DFT results

Sc₃BiTe₂ in I4/mmm, (110) face, 11.7 Å film by r2SCAN meta-GGA -> density of states within about 0.2 eV of the Fermi level 0.654 states/eV per atom
Ti₄W in P2₁/m, (001) face, 13.8 Å film by r2SCAN meta-GGA -> work function 3.3 eV
BaIr₈P₄ in P1̄ by r2SCAN meta-GGA -> lattice constant a 3.962 Å, lattice constant b 7.605 Å, lattice constant c 7.607 Å
MnPd₃Al₄ in P4/mmm, (110) face, 8.4 Å film by HSE12 -> density of states within about 0.2 eV of the Fermi level 0.273 states/eV per atom, spin polarisation near the Fermi level -0.13 %, largest spin moment on one atom 4.030 μB
BaPd₂Au₄ in I4/mmm, neutral Ba-site vacancy, 28-atom cell by OFR2 (remark: doubtful) -> density of states within about 0.4 eV of the Fermi level 0.497 states/eV per atom
brownmillerite barium indium oxide, Cd replacing In (6-fold site), 1 in 8 by HSE06 hybrid DFT -> calculated widest gap near the Fermi level 1.942 eV, calculated gap between filled and empty levels 0.000 eV [observed: Ba2In2O5 (Ima2): optical gap = 2.94 eV (at an unstated temperature, by diffuse reflectance spectroscopy, on a polycrystal)]
Sn₂SSe₃ in Pmn2₁, neutral S-site vacancy, 24-atom cell by r²SCAN+D3(BJ) -> mean outward shift of the defect site's first shell of neighbours 0.041 Å, largest shift of a host atom 0.614 Å
Cs6TeSO8F2 in F-43m by DFT (PBEsol) -> volume 24 Å³/atom
Pd₈Au₂Te in C2/m by PBEsol+DMFT -> largest lasting moment of a d shell in the paramagnet 0.029 μB, largest instantaneous moment of a d shell 0.667 μB, mass enhancement of the quasiparticles 1.070
Ir₂B₃ in P6₃/mmc, neutral O in an interstitial position, 70-atom cell, Ir-rich by optB88-vdW (remark: doubtful: it includes the strain energy of another functional's geometry) -> formation energy 1.1 eV
Co₅Ni₂ in C2/m, (001) face, 16.2 Å film by vdW-DF2 -> work function 4.7 eV
Sr₃RuC₄ in C2/m, (010) face, 7.5 Å film by r2SCAN meta-GGA -> work function 2.5 eV
TaRhCu₄ in F4̄3m, Ir replacing Rh, 1 in 4 by DFT (PBEsol) -> substitution energy 0.0 eV
CdHgZn₂S₃Se in Cm by MACE-MPA-0 (machine-learned potential) -> formation energy -0.6 eV/atom
HfTiSe₃Te in P2₁/m, neutral antisite Te on the Hf sublattice, 24-atom cell, from the pure elements by r²SCAN+D3(BJ) -> formation energy 4.7 eV
Pt₃Ni₂Au in P4/mmm, (110) face, 3.9 Å film by DFT (PBEsol) -> density of states within about 0.2 eV of the Fermi level 1.510 states/eV per atom, spin polarisation near the Fermi level -49.56 %, largest spin moment on one atom 0.859 μB
CaPd₂Au₄ in I4/mmm, (101) face, 4.2 Å film by r2SCAN meta-GGA -> calculated band gap 0.0 eV
Ir₇Rh₃ in P1̄, Fe replacing Rh (next to 12 Ir), 1 in 9 by r2SCAN meta-GGA -> substitution energy -0.2 eV
Mg₂Au₃Ag₃ in Immm by HSE06 hybrid DFT (remark: doubtful: it includes the strain energy of another functional's geometry) -> formation energy -0.3 eV/atom
MnCoGa in I4mm, (110) face, 8.3 Å film by DFT (PBEsol) -> calculated band gap 0.0 eV
α′-CoFe, Au replacing Co, 1 in 16 by DFT (PBEsol) -> substitution energy 1.3 eV
Ir in P63/mmc by r2SCAN meta-GGA -> lattice constant a 2.721 Å, lattice constant c 8.880 Å, density 22.43 g/cm³, mean distance to the nearest neighbour 2.720 Å, shortest distance between two atoms 2.720 Å [observed: Ir (fcc, Fm-3m): density = 22.5 g/cm³ (293 K)]
FeRhPd in P4/nmm, (110) face, 5.7 Å film by HSE12 -> calculated band gap 0.0 eV
GdCu₄In in F4̄3m, neutral antisite Cu on the In sublattice, 24-atom cell by DFT (PBEsol) (remark: doubtful) -> net spin moment of the cell 28.55 μB, largest spin moment on one atom 6.808 μB